Simulation summary

MgZnSnO4 (Imma), tantalum at the tin position (TaSn), on 1 of 4 sublattice sites by DFT-PBEsol → lattice constant a 6.086 Å, lattice constant b 6.143 Å, lattice constant c 8.647 Å, mean distance from the doped site to its 4 nearest neighbours 1.871 Å, change in volume per atom 1.044 %
CSi3 (R3m), (11-20) face, 4.9 Å thick film by PET-MAD-S 1.6 (machine-learned potential) → surface energy 1.21 J/m2
GeSiO4 (Pmn21) by DFT-PBEsol → calculated widest gap near the Fermi level 2.894 eV, calculated gap between filled and empty levels 2.894 eV
CoPtSi4 (R-3m), (11-20) face, 5.8 Å thick film by DFT-PBE → work function 4.92 eV
W2MoGeSi5 (Cm) by DFT-r2SCAN → volume 13.7 Å³/atom
Hf4ZrSe10 (C2/m), sheet, 2-layer stack by PET-OMAD-S+D3(BJ) (machine-learned potential) → cleavage energy 0.76 J/m2
Hf2TiS6 (C2/m) by PBE+D3(BJ) (remark: doubtful) → mean electron mass 0.65 m_e
IrCoAl2 (P4/mmm) by DFT-PBEsol → density of states within about 0.2 eV of the Fermi level 0.314 states/eV per atom, mean Fermi velocity 3.927 10⁵ m/s, spin polarisation near the Fermi level 14.64 %, largest spin moment on one atom 0.245 μB
InGa2N3 (P3m1), aluminum at the gallium position (AlGa) (site 2 of 4), on 1 of 12 sublattice sites by DFT-PBEsol (remark: doubtful) → substitution energy -1.66 eV
Li2TaNbO6 (R3), zirconium at the niobium position (ZrNb), on 1 of 4 sublattice sites by DFT-PBE (remark: doubtful) → net spin moment of the cell 0.999 μB, largest spin moment on one atom 0.101 μB
NiFe (P-6m2), (11-20) face, 4.9 Å thick film by DFT-PBEsol → density of states within about 0.2 eV of the Fermi level 0.969 states/eV per atom, largest spin moment on one atom 2.899 μB
magnesium tetrahydroaluminate, cadmium at the aluminum position (CdAl) in a sheet, on 1 of 8 sublattice sites by DFT-PBE (remark: doubtful: a missing or small moment may come from starting with too little spin, or none) → work function 6.76 eV
rhombohedral tungsten disulphide by rev-vdW-DF2 → volume 18.1 Å³/atom; vs experimental value: volume = 17.74 Å³/atom (diffraction)
Cd2SeTe (R3m), (11-20) face, 6.8 Å thick film by DFT-PBE → surface energy 0.23 J/m2
wurtzite InSb (P63mc), (10-10) surface, 12.0 Å film by DFT-r2SCAN (remark: doubtful: it includes the strain energy of another functional's geometry) → surface energy 0.39 J/m2
CdHgS2 (R3m), (11-20) surface, 8.4 Å film by LAK (remark: doubtful: it includes the strain energy of another functional's geometry) → surface energy 0.38 J/m2